## orthorhombic MnNiGe [Pnma]
r2SCAN+rVV10 results
maximum atomic magnetic moment μ_max: 3.47 μ_B
μ_0M_s: 0.98 T
absolute value of the spin polarization at EF: 15 %
energy by which FM order is favored over the best competing order: 17 meV per magnetic atom

## rhombohedral AgSbF₆ [R3̄]
HSE06 results
calculated minimum direct energy gap: 4.29 eV

## monoclinic Rb₂VO₃ [P2₁/m]
r2SCAN+U results
formation energy per atom: -2.18 eV atom⁻¹

## tetragonal CePt₂Si₂ [P4/nmm]
PBEsol results
calculated bandgap: 0.00 eV
experiment: band gap 0 eV (CaBe2Ge2 type, a metal, no gap)

## tetragonal VCrReMn [P4/nmm]
r2SCAN results
maximum atomic magnetic moment μ_max: 3.26 μ_B
μ_0M_s: 0.13 T
absolute value of the spin polarization at EF: 59 %

## hexagonal TbScNiSb₂ [P6̄m2]
the learned potential PET-OMat, at its own relaxed structure and not DFT's results
V0 (MLIP-relaxed structure): 22.89 Å3/atom
formation energy ΔEf with structures relaxed and evaluated by a machine-learned interatomic potential: -0.863 eV atom⁻¹
MLIP energy above competing phases (MLIP-relaxed structures): 124 meV per atom

## tetragonal CaMoF₆ [P4₂/mcm]
r2SCAN+U results
formation energy per atom: -3.31 eV atom⁻¹

## tetragonal Nd₂O₃ [P4/mbm]
r2SCAN results
formation energy per atom: -3.31 eV atom⁻¹
experiment: Nd2O3 (P-3m1): formation enthalpy -1783 kJ/mol, or -3.696 eV/atom (298 K)

## infinite-layer BaFeO₂
r2SCAN results
maximum atomic magnetic moment μ_max: 3.32 μ_B
μ_0M_s: 0.00 T
absolute value of the spin polarization at EF: 0.0 %
energy by which FM order is favored over the best competing order: -119 meV per magnetic atom

## tetragonal SrEuRu₄As₄ [P4/mmm]
r2SCAN results
bulk modulus K: 84 GPa

## hexagonal Zr₅MnSb₃ [P6̄2m]
r2SCAN results
maximum atomic magnetic moment μ_max: 3.39 μ_B
μ_0M_s: 0.00 T
absolute value of the spin polarization at EF: 0.0 %
energy by which FM order is favored over the best competing order: -17 meV per magnetic atom

## CrTi2F9 [C2]
r2SCAN+U+rVV10 results
volume: 14.7 Å3/atom

## hexagonal NaNbSe₂ [P6₃/mmc], compare: elements
LDA results
DFT-LDA atomic volume: 19.32 Å3/atom
energy of formation ΔEf (DFT-LDA): -1.088 eV atom⁻¹
experiment: volume 20.10 Å³/atom (diffraction)

## tetragonal La₄Gd₂Pb₂C [I4/mmm]
PBEsol results
volume: 27.5 Å3/atom

## rhombohedral GdBrF [R3m]
r2SCAN+rVV10 results
remark: the magnetic order is undecided
maximum atomic magnetic moment μ_max: 7.13 μ_B
μ_0M_s: 1.41 T
energy by which FM order is favored over the best competing order: -0.1 meV per magnetic atom

## tetragonal U₂SiN₄ [I4/mmm]
r2SCAN results
formation energy per atom: -1.34 eV atom⁻¹

## orthorhombic LaAuZnGe [Cmcm]
r2SCAN results
net magnetic moment μ: 0.00 μB/atom

## tetragonal Cs₃BiBr₆ [I4/m]
r2SCAN+rVV10 results
formation energy per atom: -1.57 eV atom⁻¹

## LiNiVO4 [Imma], element: Li
r2SCAN+U results
average binding energy of the Li atoms: 4.78 eV atom⁻¹
average voltage for complete lithium deintercalation: 4.78 V
energy of the fully Li-extracted structure relative to competing phases: 122 meV per atom
average voltage for full Li extraction: 4.78 V
E_hull after complete Li extraction: 122 meV per atom

## trigonal TbLuCF₂ [P3m1]
r2SCAN results
remark: 4f moments left out
net magnetic moment μ: 0.00 μB/atom

## ScCr3S6 [R3]
r2SCAN results
formation energy per atom: -1.28 eV atom⁻¹

## triclinic Na₆Si₂O₇ [P1]
r2SCAN results
formation energy per atom: -2.36 eV atom⁻¹
experiment: Na6Si2O7 (phase not stated): formation enthalpy -3632 kJ/mol (298 K)

## orthorhombic Ni₂CdB₂ [Cmmm]
r2SCAN results
volume: 10.2 Å3/atom

## Th3PaN [Pm-3m]
r2SCAN results
net magnetic moment μ: 0.00 μB/atom

## A15 V3Sb [Pm-3n]
PBE results
bulk modulus K: 174 GPa

## orthorhombic MoNiSiP [Pnma]
PBE results
net magnetic moment μ: 0.00 μB/atom

## cubic GeO₂ [I4̄3m]
HSE06 results
calculated minimum direct energy gap: 5.87 eV
experiment: GeO2 (rutile, P42/mnm): band gap 4.6 eV

## KMoSe2 [Cmmm]
r2SCAN results
formation energy per atom: -0.77 eV atom⁻¹

## La2NiAlI [P-6m2]
r2SCAN results
volume: 28.5 Å3/atom

## cubic Hf₄OsIr₃ [Im3̄m]
r2SCAN results
ρ: 17.73 g cm⁻³
energy relative to competing phases: 108 meV per atom
cohesive energy: 7.74 eV atom⁻¹
density of states at the Fermi level: 0.88 per eV per atom

## rhombohedral TiTaGaC [R3m]
r2SCAN results
bulk modulus K: 177 GPa

## monoclinic Ag₂Pd₃Se₄ [P2₁/c]
r2SCAN+rVV10 results
volume: 19.1 Å3/atom